Benchmark for LaRh6Si4 (P-6m2)

Lattice constant a: calculated: DFT-r2SCAN 7.007 Å | experiment: 7.006 Å (single crystal, single-crystal X-ray diffraction)
Lattice constant c: calculated: DFT-r2SCAN 3.817 Å | experiment: 3.805 Å (single crystal, single-crystal X-ray diffraction)